Computed values

zinc-blende InP (F-43m), on the r2SCAN+rVV10 structure; G0W0 from r2SCAN; calculated band gap 1.5 eV [observed: band gap 1.42 eV (Varshni fit to 0 K)]
Tl2Te (C2/c); BEEF-vdW; calculated band gap 0.8 eV
scheelite-type BaWO4 (I41/a), on the r2SCAN structure; PBEsol with its own U and V; calculated band gap 5.3 eV
Tl3TaS4 (I-43m), at the r2SCAN+rVV10 geometry; G0W0 from PBE; calculated band gap 3.4 eV [observed: optical gap 2.6 eV (optical transmittance edge)]
tetragonal BiOBr (P4/nmm); PBE0; calculated band gap 4.0 eV [observed: optical gap 2.64 eV (tetragonal matlockite)]
IrS2 (Pnma); HSEsol; calculated band gap 1.4 eV [observed: optical gap 0.9 eV (300 K, direct)]
half-Heusler ZrCoSb; HSE06 hybrid DFT; calculated band gap 1.6 eV
K4Ge(P2S6)2 (C2/c); SCAN; calculated band gap 2.4 eV [observed: K4Ge(P2S6)2 (monoclinic): band gap 3.0 eV (single crystal)]
Y-211 (BaY2CuO5); HSE06 hybrid DFT; calculated band gap 3.8 eV
Y2Mo4O15 (P2_1/c), using the r²SCAN-relaxed structure; HISS; calculated band gap 5.5 eV [observed: optical gap 3.5 eV (roughly, from a Tauc plot for an indirect gap, at an unstated temperature, by diffuse reflectance, on a powder)]
NaAsSe2 (Pbca), on the r2SCAN+rVV10 structure; HSE06 hybrid DFT; calculated band gap 1.6 eV [observed: NaAsSe2 (Pc): optical gap 1.87 eV (roughly, from a Tauc plot that assumes a direct gap, at room temperature, by diffuse reflectance, on a powder)]
Tl2Hg3Se4 (C2/c), on the r2SCAN+rVV10 structure; r2SCANh; calculated band gap 1.9 eV [observed: optical gap 1.57 eV (at an unstated temperature)]
alpha-V2O5; r2SCANh; calculated band gap 3.2 eV [observed: optical gap 2.35 eV (layered bulk V2O5, optical measurement from earlier literature)]
Ag3VO4 (C2/c), using the r²SCAN-relaxed structure; HSE06 with spin-orbit coupling; calculated band gap 2.0 eV
K3Nb2AsSe11 (Cc), on the r2SCAN+rVV10 structure; G0W0 from r2SCAN, plus r2SCAN's shift by spin-orbit coupling; calculated band gap 2.2 eV
RbPSe6 (Pca21); PBE+D3; calculated band gap 1.7 eV
demicheleite-(I) (BiSI), at the r2SCAN+rVV10 geometry; QSGW with the vertex; calculated band gap 2.8 eV [observed: band gap 1.63 eV (band-edge photoluminescence peak at room temperature)]
FePS3 (C2/m); AM05 (remark: it relaxed far from the starting structure); calculated band gap 0.0 eV
cubic BaF2 (Fm-3m); optB86b-vdW; calculated band gap 6.7 eV [observed: band gap 10.6 eV (probably a direct gap, at 298 K, by two-photon absorption)]
alpha-BeH2; HSE06 hybrid DFT; calculated band gap 6.7 eV
Ba3Ta2Se9 (P2_1/c); HSE06, corrected for spin-orbit coupling; calculated band gap 1.9 eV [observed: band gap 1.6 eV (monoclinic Ba3TM2Se9 type, powder, 298 K, UV-vis diffuse reflectance)]
MgBr2 (P-3m1); GGA-PBE; calculated band gap 4.5 eV [observed: band gap 8.2 eV]
orthorhombic PdSe2 (Pbca), on the r2SCAN structure; DD-RSH-CAM with spin-orbit coupling; calculated band gap 1.1 eV [observed: band gap 0.5 eV (layered pentagonal, optical transmission and reflection)]
cubic CsPbCl3 (Pm-3m), at the r2SCAN+rVV10 geometry; G0W0 from r2SCAN; calculated band gap 3.8 eV